Simulation summary

CuSbS2 (No. 62), +1% uniaxial strain along [001], other dimensions held
functional: HSE
calculated band gap: 1.57 eV
expt.: CuSbS2 (Pnma): band gap = 1.5 eV (direct, p-type)

MnTe (Fm-3m), spins ferromagnetic
functional: GGA-PBEsol
calculated band gap: 0.00 eV
expt.: MnTe (NiAs type, P63/mmc): band gap = 1.3 eV (bulk crystal)

InGaScAlO6 (No. 8), -1.5% biaxial strain in the (001) plane
functional: GGA-PBEsol
calculated band gap: 2.71 eV

BaSnHf2O6 (No. 25), +1.6% biaxial strain in the (001) plane, other dimensions held
functional: GGA-PBEsol
calculated band gap: 3.04 eV

AlNbO4 (No. 115)
functional: DFT-LDA
calculated band gap: 2.25 eV

scheelite-type LuVO4 (No. 88)
functional: PBE0
calculated band gap: 4.88 eV
expt.: LuVO4 (I41/amd): band gap = 3.79 eV (normal-incidence reflectance maximum)

orthorhombic CaF2, -3% uniaxial strain along [010]
functional: HSE06@PBE
calculated band gap: 10.09 eV
expt.: unstrained CaF2 (fluorite, Fm-3m): band gap = 12.0 eV

ordered Ta0.2Nb0.8C (No. 166), +4.5% biaxial strain in the (0001) plane
functional: LAK
calculated band gap: 0.00 eV

Sc2GaAl2N5 (R3m)
functional: GGA-PBEsol
calculated band gap: 2.68 eV

In2O3 (No. 164)
functional: WC
calculated band gap: 0.46 eV
expt.: In2O3 (Ia-3): band gap = 2.6 eV (298 K, indirect)

Li5NbO5 (No. 12)
functional: HSE06@PBE
calculated band gap: 5.12 eV

BiGaO3 (No. 161), -2.25% biaxial strain in the (0001) plane
functional: HSE06@PBE
calculated band gap: 4.31 eV

PbSiN2 (No. 156)
functional: HSE
calculated band gap: 1.35 eV

Cd3Se2Te (No. 156), +3% biaxial strain in the (0001) plane, other dimensions held
functional: B3LYP
calculated band gap: 1.09 eV

Cs2IBr (Fm-3m), +1.6% biaxial strain in the (001) plane
functional: LAK
calculated band gap: 4.62 eV

PbSnO2 (No. 99), +1% uniaxial strain along [001]
functional: HSE06@PBE
calculated band gap: 1.15 eV

SrCaZr2O6 (No. 44), at 20 GPa
functional: WC
calculated band gap: 3.85 eV

ordered Sn0.75Si0.25O2 (No. 3), +3% uniaxial strain along [100]
functional: GGA-PBEsol
calculated band gap: 1.50 eV

ordered Ge0.125Si0.875 (No. 215), +2% uniaxial strain along [111]
functional: GGA-PBE
calculated band gap: 0.35 eV

ScPb2PTe6 (Fm-3m)
functional: GGA-PBEsol
calculated band gap: 0.00 eV

KLaHf2O6 (No. 38), at 4 GPa
functional: GGA-PBEsol
calculated band gap: 3.46 eV

ordered GeSe0.5Te0.5, atomically thin sheet
functional: HSE06@PBE
calculated band gap: 0.97 eV

HfSn2O6 (P-3m1)
functional: GGA-PBEsol
calculated band gap: 1.23 eV

β-Ge3N4 (No. 176)
functional: GGA-PBEsol
remark: doubtful
calculated band gap: 2.13 eV

PbGeSSe (Pm)
functional: PBE0@PBE
calculated band gap: 1.19 eV

TiFeO3 (R3c), +2.25% biaxial strain in the (0001) plane, other dimensions held
functional: GGA-PBEsol
calculated band gap: 0.00 eV

TiSi2O6 (No. 5), +1.5% biaxial strain in the (001) plane
functional: HSEsol
calculated band gap: 5.86 eV

HfN (No. 194), at 5 GPa, started as NiAs type
functional: r²SCAN
calculated band gap: 0.00 eV
expt.: HfN (Fm-3m) at ambient pressure: band gap = 0 eV (a metal, no gap)

Fe3Ni (No. 225), at 12 GPa
functional: GGA-PBEsol
calculated band gap: 0.00 eV

Mn3Zn2Tl (No. 123)
functional: GGA-PBE
calculated band gap: 0.00 eV

InAl2As2Sb (No. 156)
functional: DFT-LDA
calculated band gap: 0.00 eV

R-Nb2O5, +2% uniaxial strain along [100], other dimensions held
functional: HSE06@PBE
calculated band gap: 4.04 eV
expt.: unstrained Nb2O5 (amorphous): band gap = 3.4 eV